| Crystal | Symmetry | System | Theory | Remark | Result | measured |
|---|---|---|---|---|---|---|
| ordered Ga$_{0.5}$Al$_{0.5}$As$_{0.25}$P$_{0.75}$ | Fmm2 | $\mathrm{Sn_{Al}}$, site fraction 1/8 | DFT (PBEsol) | - | lattice constant a 7.815 Å; lattice constant b 7.897 Å; lattice constant c 10.99 Å; mean distance from the doped site to its 4 nearest neighbours 2.560 Å; change in volume per atom 1.525 % | - |
| Al$_2$InB$_3$Sb$_3$As$_3$ | Cm | - | r2SCAN+rVV10 | doubtful: it includes the strain energy of another functional's geometry | formation energy 0.24 eV per atom | - |
| CoTe | P63/mmc | Fe substituting for Co, 25% Fe | DFT (PBE) | doubtful: the average over energy may be far from the value at the Fermi level itself, and can even change the other way | density of states within about 0.4 eV of the Fermi level 0.896 states/eV per atom | - |
| rock-salt zirconium nitride(110) slab | Fm$\bar{3}$m | 9.8 Å slab | DFT (PBEsol) | doubtful: it includes the strain energy of another functional's geometry | surface energy 2.94 J/m² | - |
| B1 lithium fluoride | - | - | SevenNet-0+D3(BJ) (machine-learned potential) | - | volume 8.0 Å³ per atom | volume 8.17 Å³/atom (diffraction) |
| LiAg$_2$(0001) slab | P$\bar{3}$m1 | 13.7 Å slab | RPBE | - | surface energy 0.40 J/m² | - |
| halite (sodium chloride) | - | (110) surface plane, 4.0 Å slab | HSE06@PBE | - | electron affinity 1.82 eV | NaCl (Fm-3m): electron affinity 0.5 eV |
| In$_7$Sb$_7$S$_7$P$_2$Te$_{12}$ | R3 | distant pair | r2SCAN+D3(BJ) | doubtful: the reference from which the result counts may be unsound | interaction energy of the pair (negative for attraction) 0.625 eV | - |
| ordered In$_{0.4}$Al$_{0.2}$Ga$_{0.4}$As | P1 | - | PBE+D3(BJ) | doubtful: it includes the strain energy of another functional's geometry | formation energy -0.27 eV per atom | - |
| chalcopyrite In$_{0.5}$Ga$_{0.5}$P(110) slab | - | 4.0 Å slab | DFT (PBEsol) | - | ionization energy 5.51 eV | - |
| ordered Mg$_{0.5}$Zn$_{0.5}$Se(110) slab | P4/mmm | 8.2 Å slab | CHGNet 0.3.0 (machine-learned potential) | - | surface energy 0.16 J/m² | - |
| sphalerite zinc telluride | - | - | DFT (PBE) | - | electron effective mass 0.08 electron masses | electron mass 0.124 m_e |